Simulation summary

BaMnO₆SrW [F4̄3m, no. 216] (under 4 GPa) was studied in r2SCAN (remark: doubtful: the k-mesh, or the interpolation on it, may be too coarse), where its net magnetic moment equals 0.42 μB per atom.
Mn5FeSi2 [Amm2] was studied in r²SCAN+rVV10, where its net magnetic moment equals 2.20 μB per atom.
Within LAK, BaO₆Ru₂Sr [Imm2, no. 44] is found to have a net magnetic moment of 0.40 μB per atom.
CoTiF6 [Fm-3m] (-3% biaxial strain in the (001) plane) was studied in r2SCAN (remark: not the ground state), where its net magnetic moment equals 0.38 μB per atom.
iron platinum (FePt) [Pm3̄m, no. 221] was studied in PBE (remark: not the ground state), where its net magnetic moment equals 1.70 μB per atom. In the lab, FePt (P4/mmm) shows a saturation moment per atom of 1.7 μB (magnetization).
Within PBE+U, RbNa2CoO3 [Pmmn] is found to have a net magnetic moment of 0.00 μB per atom.
Within LAK, AlBi₂MnO₆ [R3, no. 146] is found to have a net magnetic moment of 0.40 μB per atom.
BaBiFeO₆Pb [F4̄3m, no. 216] was studied in LAK, where its net magnetic moment equals 0.31 μB per atom.
Within PBEsol, AsCoMn [P4/nmm, no. 129] is found to have a net magnetic moment of 1.04 μB per atom.
Ag₃CoNa₃O₄ [P6₃mc, no. 186] was studied in PBE+U, where its net magnetic moment equals 0.00 μB per atom.
AlFe₂W [Fm3̄m, no. 225] was studied in WC (remark: not the ground state), where its net magnetic moment equals 0.22 μB per atom.
CrN₄W₃ [R3̄m, no. 166] was studied in PW91, where its net magnetic moment equals 0.37 μB per atom.